Simulation summary

compound; symmetry; system; theory; remark; computed band gap [eV]; expt.
LaZnAs (lanthanum zinc arsenide); P3m1, No. 156; -; LDA; -; 0.0; -
Ba2ZnTe2F2; P-4m2; -; HSE; -; 2.4; -
ordered Sn₀.₅Ge₁.₅C; P3m1, No. 156; under 5 GPa; HISS; -; 0.0; -
CdMnTe₂ (cadmium manganese telluride); Pmm2, No. 25; -; HISS; not the ground state; 2.0; CdMnTe2 (alloy, F-43m): band gap 2.1 eV (293 K, optical absorption edge)
ordered SnPtS₃.₅Te₀.₅; Cm, No. 8; -; r2SCAN+SOC; -; 0.7; -
BiAl₂SbO₈; Immm, No. 71; -; HSE; -; 2.4; -
ordered Ge₁.₅Si₁.₅C; Pmm2, No. 25; -; HISS; -; 0.6; -
1T-HfS2; P-3m1; +3.6% uniaxial strain along [1-100], other dimensions held; HSE06+D3(BJ); -; 1.9; unstrained HfS2 (P-3m1): band gap 1.96 eV (indirect)